Computed values

Formula  Space group  Case  Theory  Remark  Result  expt.
LiGaPo2  I-42d, tetragonal  -  DFT-HSE06  -  computed least direct gap 1.39 eV; computed band gap with spin-orbit coupling 0.51 eV  -
SrCaPb  Pnma, orthorhombic  -  DFT-HSE06  -  computed least direct gap 0.65 eV; computed band gap with spin-orbit coupling 0.43 eV  -
Sr4Sn3O10  Pbca  -  DFT-HSE06  -  computed least direct gap 3.93 eV  -
KPrSe2  R-3m, rhombohedral  -  DFT-HSE06  4f levels left out  computed least direct gap 3.25 eV; computed band gap with spin-orbit coupling 2.49 eV  -
K2TeO4  P21/c, monoclinic  -  DFT-HSE06  -  computed least direct gap 4.76 eV; computed band gap with spin-orbit coupling 4.73 eV  -
K6OTe2  P-3m1, trigonal  -  DFT-HSE06  -  computed least direct gap 2.65 eV  -
KGaTe2  Fdd2, orthorhombic  -  DFT-HSE06  -  computed least direct gap 2.31 eV; density 4.08 g/cm³  -
AgCd2AlTe4  I-42m, tetragonal  -  DFT-HSE06  -  computed least direct gap 1.77 eV; computed band gap with spin-orbit coupling 1.53 eV  -
Ba2CdCl6  P21/c, monoclinic  -  DFT-HSE06  -  computed least direct gap 5.68 eV  -
NaCu2NbS4  Ama2  -  DFT-HSE06  -  computed least direct gap 2.63 eV  -
ZnGaAsS  R3m, rhombohedral  -  DFT-HSE06  -  computed least direct gap 1.84 eV; computed band gap with spin-orbit coupling 1.73 eV  -
GdB2O4(OH)  P21, monoclinic  -  DFT-HSE06  -  computed least direct gap 6.82 eV  -
SrSiF6  R-3m, rhombohedral  -  DFT-HSE06  -  computed least direct gap 10.20 eV  -
Ag3Sn2Ge3P6  I-43m, cubic  -  DFT-HSE06  -  computed least direct gap 0.53 eV  -
Mn3Nb6O11  P-3m1  -  DFT-HSE06  -  computed least direct gap 1.68 eV; density 6.15 g/cm³; energy above competing phases -66 meV/atom  -
BaRh2Si9  C2/c  -  DFT-HSE06  -  computed least direct gap 0.54 eV; computed band gap with spin-orbit coupling 0.34 eV  -
tetragonal Mg2TiO4  -  -  r²SCANh  -  computed least direct gap 4.94 eV; density 3.58 g/cm³; energy above competing phases 5 meV/atom  density 3.52 g/cm³ (tetragonal)
SrV2O6  C2/m, monoclinic  -  DFT-HSE06  -  computed least direct gap 4.62 eV; computed band gap with spin-orbit coupling 4.56 eV  -
C4H10N2S  P21/c  -  DFT-HSE06  -  computed least direct gap 5.07 eV  -
NaV3O7  Pnma, orthorhombic  -  DFT-HSE06  -  computed least direct gap 2.20 eV  -
Bi8In3Nb4BO28  P2/m, monoclinic  without spin polarization  DFT-HSE06  -  computed least direct gap 3.17 eV; density 7.97 g/cm³  -
Ba3SiO5  I4/mcm  -  r²SCAN0  -  computed least direct gap 6.07 eV; density 5.83 g/cm³; energy above competing phases -6 meV/atom  -
HgZn3S4  I-42m  -  DFT-HSE06  -  computed least direct gap 2.42 eV; computed band gap with spin-orbit coupling 2.40 eV  -
SiTeS  P21/c  -  DFT-HSE06  -  computed least direct gap 2.34 eV  -
Bi4Te3S3  R3m  -  DFT-HSE06  -  computed least direct gap 0.76 eV; computed band gap with spin-orbit coupling 0.00 eV  Bi2Te1.5S1.5 (alloy, R-3m): band gap 0.2 eV (ARPES at 10-80 K)
cubic Na3SbSe4  -  -  DFT-r2SCAN  -  computed least direct gap 1.44 eV  -
InPS4  I-4  -  DFT-HSE06  -  computed least direct gap 3.63 eV; computed band gap with spin-orbit coupling 3.51 eV  band gap 3.44 eV
RbNaTiO3  C2/c, monoclinic  -  DFT-HSE06  -  computed least direct gap 5.39 eV; computed band gap with spin-orbit coupling 5.32 eV  -
KCaBr3  Cmcm  -  DFT-HSE06  -  computed least direct gap 5.71 eV  -
BiGeTe3  P-31m, trigonal  -  DFT-HSE06  -  computed least direct gap 0.42 eV  -
AlGeP  Imm2  -  DFT-HSE06  -  computed least direct gap 1.81 eV  -
Cu2InGaTe2Se2  C2, monoclinic  -  DFT-HSE06  -  computed least direct gap 0.98 eV  -